Simulation summary

Formula; System; lab value; Functional; Computed largest energy gap near the Fermi level [eV]; Computed occupied-unoccupied gap [eV]
4H-SiC; S substituting for C (S_C) (site 1 of 2), 1 in 16; undoped SiC (4H, P63mc): band gap = 3.2 eV (scanning tunnelling spectroscopy); evGW@r2SCAN; 1.158; 1.158